* ordered Sn0.25Ge0.5Si0.25O2 (C2): PBE+D3(BJ) mean electron effective mass 0.54 m_e
* Li3AlH6 (R-3), +3% uniaxial strain along [0001], other dimensions held: PBEsol mean electron effective mass 0.61 m_e
* ordered Al0.5In1.5O3 (Cm), on the lattice of AlGa3O6: PBEsol mean electron effective mass 0.21 m_e
* InScO3 (P3m1), on the lattice of LuScO3: r2SCAN mean electron effective mass 0.37 m_e
* SnSi5 (P3m1): r2SCAN (remark: doubtful: the gap is so narrow that the bands may be inverted) mean electron effective mass 0.28 m_e
* cubic perovskite KNiF3 (Pm-3m), -2.4% uniaxial strain along [110]: PBE (remark: doubtful) mean electron effective mass 2.32 m_e
* MgCd2ZnO4 (P3m1): PBEsol mean electron effective mass 0.10 m_e
* GeS2 (Ibam): r2SCAN+D3(BJ) mean electron effective mass 0.64 m_e
* Ga3P2As (Imm2): PBEsol (remark: doubtful) mean electron effective mass 0.08 m_e
* rock-salt CaS: PBE mean electron effective mass 0.43 m_e
* ordered In0.5Al0.25Ga0.25N (Cm): MS2 (remark: doubtful: the cell isn't fully relaxed) mean electron effective mass 0.11 m_e
* LiNbO3-type LiTaO3, +1.2% biaxial strain in the (11-20) plane: PBEsol mean electron effective mass 0.84 m_e
* CaPbSn2O6 (Amm2), at 2 GPa: PBE mean electron effective mass 0.53 m_e
* BaPbSn2O6 (Amm2), -0.5% biaxial strain in the (001) plane: PBE mean electron effective mass 0.23 m_e
* cubic SrTiO3, +2% uniaxial strain along [001]: optB88-vdW mean electron effective mass 0.59 m_e; vs expt.: SrTiO3 (Pm-3m): electron mass = 1.8 mₑ (roughly, a density-of-states mass, at light doping, below 9 K, from the electronic specific heat, on Nb-doped single crystals)
* Sc3Al2InN6 (P-1), P-1 order with 43% unlike pairs: PBEsol mean electron effective mass 0.53 m_e